Simulation summary

crystal; symmetry; method; remark; result; experiment
LaY4N5; R-3m; G0W0 with the Wannier-Mott model (from r2SCAN); estimated for the indirect exciton, with the direct one at 1.14 eV, and with the binding by the Wannier-Mott model; calculated G0W0+BSE optical gap 0.80 eV; -
CaSnGeO5; C2/c; G0W0 with the Bethe-Salpeter equation (from r2SCAN); -; "calculated G0W0+BSE optical gap 4.93 eV; lowest direct excitonic transition energy from G₀W₀ and the Bethe–Salpeter equation 4.93 eV; calculated exciton binding energy included in the optical gap 0.41 eV"; -
Y2O2BrCl; R3m; G0W0 with the Bethe-Salpeter equation (from r2SCAN); estimated for the indirect exciton, with the direct one at 5.95 eV; calculated G0W0+BSE optical gap 5.57 eV; -
LiPO3; C2/c; G0W0 with the Bethe-Salpeter equation (from r2SCAN); estimated for the indirect exciton, with the direct one at 8.86 eV; calculated G0W0+BSE optical gap 8.76 eV; -
Sr2PO3F3; Cc; G0W0 with the Bethe-Salpeter equation (from r2SCAN); estimated for the indirect exciton, with the direct one at 7.87 eV; calculated G0W0+BSE optical gap 7.60 eV; -
KVO3·H2O; Pnma; G0W0 with the Bethe-Salpeter equation (from r2SCAN); -; "calculated G0W0+BSE optical gap 3.16 eV; lowest direct excitonic transition energy from G₀W₀ and the Bethe–Salpeter equation 3.24 eV; calculated exciton binding energy included in the optical gap 2.46 eV"; -
zircon (ZrSiO4); -; G0W0 with the Bethe-Salpeter equation (from r2SCAN); estimated for the indirect exciton, with the direct one at 6.53 eV; calculated G0W0+BSE optical gap 6.24 eV; band gap 7.1 eV (estimate from synchrotron-excited luminescence spectra)
antifluorite rubidium sulfide; -; G0W0 with the Bethe-Salpeter equation (from r2SCAN); estimated for the indirect exciton, with the direct one at 3.61 eV; calculated G0W0+BSE optical gap 3.24 eV; -
scheelite-type strontium molybdate; -; G0W0 with the Bethe-Salpeter equation (from r2SCAN); -; "calculated G0W0+BSE optical gap 4.41 eV; lowest direct excitonic transition energy from G₀W₀ and the Bethe–Salpeter equation 4.41 eV; calculated exciton binding energy included in the optical gap 1.81 eV"; -
zinc-blende ZnSe; F-43m; G0W0 with the Wannier-Mott model (from r2SCAN); with the Wannier-Mott model standing in for that equation; calculated G0W0+BSE optical gap 2.74 eV; band gap 2.8 eV (0 K)
Pb5(AsO4)3Cl; P6_3/m; G0W0 with the Bethe-Salpeter equation (from r2SCAN); estimated for the indirect exciton, with the direct one at 4.82 eV; calculated G0W0+BSE optical gap 4.55 eV; -
cubic CsSnBr3; Pm-3m; G0W0 with the Wannier-Mott model (from r2SCAN); with the Wannier-Mott model standing in for that equation; calculated G0W0+BSE optical gap 1.18 eV; -
Sr2LuSbO6; R-3; G0W0 with the Bethe-Salpeter equation (from r2SCAN); estimated for the indirect exciton, with the direct one at 5.92 eV; calculated G0W0+BSE optical gap 5.67 eV; -
Rb2(OH)Cl; P2_1/m; G0W0 with the Bethe-Salpeter equation (from r2SCAN); -; "calculated G0W0+BSE optical gap 5.78 eV; lowest direct excitonic transition energy from G₀W₀ and the Bethe–Salpeter equation 5.84 eV; calculated exciton binding energy included in the optical gap 1.13 eV"; -
ordered Mg0.5Zn0.5S; Pmc2_1; G0W0 with the Wannier-Mott model (from r2SCAN); with the Wannier-Mott model standing in for that equation; calculated G0W0+BSE optical gap 4.36 eV; -
CsNa2BO3; Pmmn; G0W0 with the Bethe-Salpeter equation (from r2SCAN); -; "calculated G0W0+BSE optical gap 5.86 eV; lowest direct excitonic transition energy from G₀W₀ and the Bethe–Salpeter equation 5.94 eV; calculated exciton binding energy included in the optical gap 0.78 eV"; -